Simulation summary

Task: estimate the PBE result for Ba-122 (BaFe2As2).
Answer: atomic volume 20.2 A^3/atom
Experimentally, it has a volume of 20.43 Å³/atom (293 K, diffraction).

Q: What does r²SCAN give for LiBa3Ru2O9 (P63/mmc) (remark: not the ground state)?
A: The total magnetic moment per atom is 0.33 Bohr magnetons per atom.

Q: What does MACE-MPA-0 (machine-learned potential) give for Cd6Se5Te (R3)?
A: The formation energy per atom is -0.61 eV per atom.

Q: What does PBE+D3(BJ) give for InGa5Se6 (Cm)?
A: The formation energy per atom is -0.54 eV per atom.